Calculated properties

Calculations on cesium potassium chloride (CsK3Cl4) (Cmmm) ((010) in-plane biaxial strain of +3%) with GGA-PBEsol yield an atomic volume of 35 Å3/atom.
With SOGGA, we obtain for the Ta-W-Al compound TaWAl (Fmm2) an atomic volume of 16 Å3/atom.
Calculations on the Zr-Ni-Cu compound ZrNi2Cu3 (P6/mmm) with r²SCAN+rVV10 yield an atomic volume of 13 Å3/atom.
With HSE, we obtain for TiSi2-type Al2Ru (pressurized to 3 GPa) an atomic volume of 13 Å3/atom.
With mBEEF, we obtain for lithium gold hydride (LiAuH2) (R-3m) (ε_[0001] = -3%, uniaxial) an atomic volume of 10 Å3/atom.
With HSEsol, we obtain for silicon carbide (P3m1) ((11-20) in-plane biaxial strain of +3%) an atomic volume of 11 Å3/atom. When unstrained SiC (R3m) is measured, the volume is 10.34 Å³/atom (diffraction).
Calculations on the Sc-Ag compound Sc3Ag2 (P-3m1) with mBEEF yield an atomic volume of 23 Å3/atom.
With Stillinger-Weber (force field), we obtain for hawleyite (cadmium sulphide) (ε_[001] = +0.5%, uniaxial) an atomic volume of 25 Å3/atom. Measurements on unstrained CdS (F-43m) find a volume of 24.81 Å³/atom (diffraction).
With HISS, we obtain for lanthanum lutetium sulfide (LaLuS2) (R-3m) an atomic volume of 22 Å3/atom.
Calculations on the Ta-W-Ti compound TaW2Ti (C2/m) with EAM (force field) yield an atomic volume of 17 Å3/atom.
With r²SCAN+SOC, we obtain for the W-Mo-Ir-Pt compound WMoIrPt (Pmmm) an atomic volume of 15 Å3/atom.
With GGA-PBEsol, we obtain for the Li-Pd compound Li5Pd (P-62m) an atomic volume of 16 Å3/atom.